Computed values

compound; space group; system; theory; remark; result; experiment
BAlAsSb; P3m1; (11-20) surface, 5.6 Å film; DFT (LDA); -; EA 4.23 eV; -
monoclinic AlGa3N3P; Cm, no. 8; -; PET-MAD-S 1.6 (machine-learned potential); -; "GH 84.11 GPa; Hill Young's modulus EH 213.4 GPa; polycrystalline Poisson's ratio ν (Hill average) 0.268; calculated Vickers hardness (empirical relation) 12.70 GPa; longitudinal wave speed cL in a polycrystal 7.356 km s⁻¹; transverse acoustic velocity vT in polycrystalline form 4.139 km s⁻¹"; -
trigonal Sn3SeTe2; P-3m1, no. 164; (10-10) surface plane, 3.8 Å thick layer; MACE-MPA-0 (machine-learned potential); -; specific surface energy 0.33 J/m2; -
trigonal ZnMg2STe2; P3m1, no. 156; -; HSE06@PBE; -; "calculated largest Eg near the Fermi energy 1.357 eV; calculated ε(lowest unoccupied) − ε(highest occupied) 1.357 eV"; -
cubic CoGe; Pm-3m, no. 221; (110) surface plane, 6.1 Å thick layer; AM05; doubtful: it includes the strain energy of another functional's geometry; specific surface energy 0.91 J/m2; -
ilmenite-type MgGeO3; R-3, no. 148; (11-20) surface plane, 9.9 Å thick layer; PBE0@PBE; -; EA 3.55 eV; -
Al6P3As2Sb; C2; neutral P vacancy (site 2 of 2), 36-atom cell, from the pure elements; DFT-PBEsol; -; formation energy 3.69 eV; -
orthorhombic In2PBr; Pmn21, no. 31; nanosheet, thickness 1 layer; PBE+D3(BJ); -; formation energy from the elements -0.29 eV per atom; -
ZnS; -; (10-10)-oriented film, ~13 Å thick, outermost S replaced by Se; DFT-r2SCAN; -; calculated minimum direct band gap 2.194 eV; -
fluorite-type CoSi2; -; (111) surface plane, 15.4 Å thick layer; DFT-PBEsol; -; "mean NN distance 2.289 angstrom; slab thickness between the outermost nuclei 13.63 angstrom; minimum distance between any two atoms 2.270 angstrom"; -
trigonal Mo2Se3Te; P-3m1, no. 164; Br_Te center, 1/6 substitution; DFT (LDA); doubtful; "total spin magnetic moment of the cell 0.238 Bohr magnetons; largest atomic spin magnetic moment 0.060 Bohr magnetons"; -
trigonal GaAlIn2Te4; P3m1, no. 156; -; PBE+D3(BJ); -; formation energy from the elements -0.27 eV per atom; -
LiAlO2; P41212; (001) surface, 9.4 Å film; HSE06@PBE; -; calculated minimum direct band gap 5.471 eV; -
Hf3Zr3C2N4; Amm2; -; DFT-PBE; doubtful; electronic density of states near the Fermi level (within about 0.4 eV) 0.242 states/eV per atom; -
tetragonal AlGaTi; I41md, no. 109; -; DFT-PBE; -; electronic density of states near the Fermi level (within about 0.4 eV) 0.421 states/eV per atom; -
hexagonal FeTe; P63/mmc, no. 194; (10-10) surface plane, 10.7 Å thick layer; DFT (LDA); -; "electronic density of states near the Fermi level (within about 0.2 eV) 1.245 states/eV per atom; spin polarization near the Fermi level -38.89 %; largest atomic spin magnetic moment 2.301 Bohr magnetons"; -
tetragonal Au2Mn; I4/mmm, no. 139; Au_Mn× center, 27-atom cell, Mn-rich growth conditions; DFT-PBE; -; formation energy 0.97 eV; -
β-Ge3N4; P63/m, no. 176; -; DFT-PBEsol; -; "unit-cell parameter a 8.094 angstrom; lattice parameter c 3.098 angstrom"; a = 8.038, c = 3.074 Å (powder)
monoclinic Hf4Se7Te; Pm, no. 6; Bi_Se center (site 1 of 7), Bi doping level: 7.14%; r²SCAN+D3(BJ); -; "unit-cell parameter a 6.530 angstrom; b-axis lattice constant 3.767 angstrom; lattice parameter c 12.81 angstrom; average distance from the dopant site to its 3 nearest neighbors 3.017 angstrom; volumetric strain based on volume per atom 1.344 %"; -
rhombohedral InSbSTe2; R3m, no. 160; nanosheet, 2L; PET-OMat-S+D3(BJ) (machine-learned potential); -; energy of cleavage 0.42 J/m2; -
HfTaNbC3; Imm2; -; DFT-r2SCAN; -; cell volume per atom 11.6 Å³/atom; -
tetragonal SnO; -; nanosheet, 3L; PBE+D3(BJ); -; energy of cleavage 0.58 J/m2; -
orthorhombic NbTaSc2O8; Cmmm, no. 65; (010) surface plane, 10.4 Å thick layer; MACE-MPA-0 (machine-learned potential); -; specific surface energy 0.51 J/m2; -
rhombohedral ZnHg4Te5; R3m, no. 160; (11-20) surface plane, 6.8 Å thick layer; DFT-PBEsol; -; E_vac − E_VBM 4.97 eV; -
tetragonal SnGeS4; I41/a, no. 88; nanosheet, thickness 1 layer; HSE06@PBE; -; E_vac − E_VBM 6.49 eV; -
monoclinic SnZrS4; P2/m, no. 10; nanosheet, 2L; DFT (LDA); doubtful: the gap is so narrow that the bands may be crossed or inverted; calculated minimum direct band gap 0.750 eV; -
Ta3C2N; R32; -; MACE-MPA-0 (machine-learned potential); -; bulk modulus B 313 GPa; -
cubic Ba4SO3; Pm-3m, no. 221; -; DFT-PBE; doubtful: it includes the strain energy of another functional's geometry; BaO–BaS mixing energy (Fm-3m endmembers as reference) 178.0 meV per atom; -
TiCrC2; R-3m; (11-20) surface, 8.8 Å film; DFT (LDA); doubtful; electronic density of states near the Fermi level (within about 0.2 eV) 0.465 states/eV per atom; -
Mo2C; Pbcn; (010) surface, 6.1 Å film; DFT-PBE; -; specific surface energy 3.00 J/m2; -
hexagonal MnB2; P6/mmm, no. 191; -; DFT-PBE; not the ground state; "unit-cell parameter a 2.985 angstrom; lattice parameter c 2.935 angstrom; mass density 5.614 g/cm³; mean NN distance 1.903 angstrom; average nearest-neighbor distance around Mn (CN = 12) 2.263 angstrom"; a = 3.005, c = 3.038 Å (diffraction), density 5.3 g/cm³
orthorhombic CrTiO4; Pmn21, no. 31; (100) surface plane, 8.7 Å thick layer; WC; -; largest atomic spin magnetic moment 2.374 Bohr magnetons; -